triclinic C<sub>10</sub>H<sub>9</sub>N<sub>3</sub> (#2), at 2 GPa by EV93 => computed bandgap energy 2.65 eV
monoclinic C<sub>2</sub>S<sub>5</sub>SeTl<sub>4</sub> (#5) by r2SCANh => computed bandgap energy 2.47 eV
skippenite (Bi<sub>2</sub>Se<sub>2</sub>Te), +1.2% uniaxial strain along [0001] by HSE06+D3 => computed bandgap energy 1.44 eV [experimental value: unstrained Bi2Se2Te (alloy, R-3m): band gap 0.25 eV (ARPES at 10-80 K)]
LiNbO3-type ZnSnO3 (R3c), +0.75% biaxial strain in the (11-20) plane by PBE0 => computed bandgap energy 3.75 eV [experimental value: unstrained ZnSnO3 (R3c): band gap 3.4 eV]
monoclinic C<sub>4</sub>H<sub>7</sub>BrINS<sub>2</sub> (#9) by HSE06+D3(BJ) => computed bandgap energy 3.49 eV
Cl (P21/c) by DD-RSH-CAM => computed bandgap energy 5.17 eV
orthorhombic GeLi<sub>2</sub>S<sub>4</sub>Zn (#31) by PBEsol => computed bandgap energy 2.19 eV [experimental value: GeLi2S4Zn (α, orthorhombic): band gap 4.07 eV]
Mg3BN3 (P4/mmm), +1.5% biaxial strain in the (100) plane, other dimensions held by PBEsol (remark: doubtful: the gap is so narrow that the bands may be crossed or inverted) => computed bandgap energy 0.14 eV